Calculated properties

Task: estimate the PBEsol result for Mo3CrNb2 (R-3m).
Answer: density of states within about 0.4 eV of the Fermi level 1.107 states/eV per atom, shear modulus (Hill average) 44.15 GPa, Young's modulus (Hill average) 124.7 GPa, highest zone-centre vibration of the computed cell 375.6 cm⁻¹, energy of mixing from NbCr2 and NbMo2 in the Fd-3m structure 18.04 meV/atom and Poisson's ratio (Hill average) 0.412

Q: What does r2SCAN give for YSc2GaN4 (Cmmm) (-2.4% biaxial strain in the (001) plane, other dimensions held)?
A: The energy relative to the unstrained cell is 21.56 meV/atom and the mean in-plane stress, positive in tension is -12.53 GPa.

Task: estimate the rev-vdW-DF2 result for Cd3Mg2STe4 (R3m).
Answer: volume 33.3 Å³/atom

Q: What does PBEsol give for HgCdBe2S4 (I-4)?
A: The elastic constant C13 is 61.40 GPa, the elastic constant C33 is 94.88 GPa, the elastic constant C44 is 44.47 GPa, the Poisson's ratio (Hill average) is 0.306, the longitudinal speed of sound in a polycrystal is 4.909 km/s and the transverse speed of sound in a polycrystal is 2.596 km/s.

Task: estimate the PET-OMAD-S (machine-learned potential) result for Al2GaInSb2As2 (Cm).
Answer: bulk modulus 54 GPa

Task: estimate the r2SCAN result for SrCAs2 (R-3m).
Answer: hole mass (harmonic mean over directions) 0.256 m_e

Q: What does PBEsol give for Ge6S5Te (C2/m) (remark: without LO-TO splitting)?
A: The top optical phonon is 216 cm-1.

Task: estimate the r2SCAN result for ScZr3Ga2 (P-4m2).
Answer: resistivity from phonons at 300 K (in the basal plane) 48.66 μΩ cm, resistivity from phonons at 300 K (along c) 82.45 μΩ cm, electron-phonon coupling constant λ 0.481 and electrons' mean free path at 300 K 3.816 nm

Q: What does r2SCAN+D4 give for CuO (P42/mmc)?
A: The volume is 10.7 Å³/atom.
Experiment gives CuO (C2/c) a volume of 10.11 Å³/atom (diffraction).

Task: estimate the PBEsol result for CaZrPt2Al (I-4m2).
Answer: density of states within about 0.2 eV of the Fermi level 0.776 states/eV per atom, Drude plasma energy (mean over directions) 3.572 eV, Drude plasma energy (in the basal plane) 3.772 eV, Drude plasma energy (along c) 3.133 eV, resistivity times mean free path, ρλ (mean over directions) 15.13 10⁻¹⁶ Ω m² and resistivity times mean free path, ρλ (in the basal plane) 13.34 10⁻¹⁶ Ω m²

Q: What does r2SCAN give for ZnCd2Se2Te (I-4m2)?
A: The volume is 28.6 Å³/atom.

Task: estimate the BEEF-vdW result for MoSiC2 (P63mc).
Answer: density of states within about 0.2 eV of the Fermi level 0.362 states/eV per atom

Q: What does LDA give for W2CrFe (Fm-3m) (remark: without LO-TO splitting)?
A: The top optical phonon is 266 cm-1.

Task: estimate the PBEsol result for SnLu2MgO6 (R-3).
Answer: volume 12.5 Å³/atom

Q: What does SCAN+rVV10 give for PbAg2SrCl6 (R-3) (under 1.5 GPa pressure)?
A: The volume is 26.6 Å³/atom.

Q: What does PBEsol give for PdCoNb4Ti6 (I4/mmm)?
A: The volume is 15.8 Å³/atom.